{"formula": "BeSO4 (anhydrous beryllium sulfate)", "sg": "I-4, tetragonal", "observed": "volume 11.59 Å³/atom (diffraction)", "xc": "r2SCAN", "volume [Å³ per atom]": 11.7}
{"formula": "CsCl", "sg": "P63/mmc", "observed": "CsCl (cubic, Pm-3m): shear modulus 10 GPa (polycrystal, 293 K), Young's modulus 25 GPa (293 K, polycrystal average from single-crystal data), Poisson's ratio 0.27 (polycrystal, 293 K)", "xc": "PBEsol", "shear modulus (Hill average) [GPa]": 2.61, "Young's modulus (Hill average) [GPa]": 7.26, "energy relative to the CsCl type structure [meV/atom]": 30.37, "Poisson's ratio (Hill average)": 0.393}
{"formula": "SrIn4", "sg": "I4/mmm, tetragonal", "xc": "r²SCAN+D3(BJ)", "density of states within about 0.2 eV of the Fermi level [states/eV per atom]": 0.215}
{"formula": "delafossite silver indium oxide", "case": "-0.5% (0001) biaxial strain", "xc": "PBEsol", "remark": "doubtful: the gap is so narrow that the bands may be inverted", "mean electron effective mass [electron masses]": 0.30}
{"formula": "chalcopyrite GaAlN2", "xc": "PBEsol", "lowest optical phonon at the zone centre (negative if imaginary) [cm⁻¹]": 213.3}
{"formula": "TaVN2", "sg": "P-6m2, hexagonal", "xc": "PBEsol", "bulk modulus [GPa]": 351}
{"formula": "antifluorite dilithium sulfide", "observed": "highest zone-centre phonon 373 cm⁻¹ (powder, Raman spectroscopy)", "xc": "PBEsol", "remark": "without LO-TO splitting", "highest zone-center phonon frequency [cm⁻¹]": 385}
{"formula": "MgGeN2 (magnesium germanium nitride)", "sg": "R-3m, rhombohedral", "case": "uniaxial [0001] strain of +0.8%", "observed": "unstrained MgGeN2 (Pna21): density 4.41 g/cm³ (X-ray density, X-ray powder diffraction)", "xc": "PBEsol", "lattice constant a [Å]": 2.963, "lattice constant c [Å]": 15.04, "density [g/cm³]": 5.442, "mean distance to the nearest neighbour [Å]": 2.083, "shortest distance from N to its first shell of neighbours [Å]": 2.042, "longest distance from N to its first shell of neighbours [Å]": 2.205}